DFT results

Mg2Pd5Ag3Au2 (space group Cm, no. 8) by SevenNet-l3i5 (machine-learned potential) → B0 115 GPa
V4AuAlC2 (space group P-6m2) by PET-MAD-S 1.6 (machine-learned potential) → B0 168 GPa
Hf3Ni2Si4 (space group C2/m, no. 12) by SevenNet-l3i5 (machine-learned potential) → B0 171 GPa
TiRhCoSn (space group F-43m, no. 216) by r2SCAN (remark: not the ground state) → B0 180 GPa
SnZnS2 (space group P63mc) by rVV10 → B0 40 GPa
Na2LaSbTe3S (space group Pm, no. 6) by PBEsol → B0 29 GPa
Ba2Sr2IrS6 (space group R32) by MACE-MPA-0 (machine-learned potential) → B0 24 GPa
Sc2AlN3 (space group C2/m, no. 12) by PBEsol → B0 223 GPa
Nb6Mo (space group C2/m) by PBEsol → B0 193 GPa
Ta2Co3Ni3Al4 (space group I4/mmm, no. 139) by MACE-MPA-0 (machine-learned potential) → B0 183 GPa
SrCaLa2Ag2Te6 (space group Pm, no. 6) by PET-OMat-S+D3(BJ) (machine-learned potential) → B0 39 GPa
strontium zinc oxide (space group Pna21, no. 33) by PBEsol → B0 89 GPa
ScCo2ZnGe2 (space group P-3m1, no. 164) by PBEsol → B0 133 GPa
iron germanide (space group Pm-3m, no. 221) by PBEsol → B0 212 GPa; vs experiment: FeGe (cubic B20, P213): bulk modulus = 130 GPa (295 K, high-pressure synchrotron powder diffraction)
Li3YAs2 (space group P-3m1, no. 164) by PET-MAD-S 1.6 (machine-learned potential) → B0 56 GPa
In2Ga2PSb3 (space group R-3m) by PET-OMAD-S (machine-learned potential) → B0 58 GPa